* L12 AuAg3: PBEsol volume 16.7 Å³ per atom
* ScAlN2 (space group C2/m): PET-OMAD-S (machine-learned potential) volume 11.4 Å³ per atom
* WNbMo2 (space group Fm-3m): PBEsol volume 15.9 Å³ per atom
* CsCl-type TlCa: PET-OMAD-S (machine-learned potential) volume 28.0 Å³ per atom [lab value: volume 28.47 Å³/atom (diffraction)]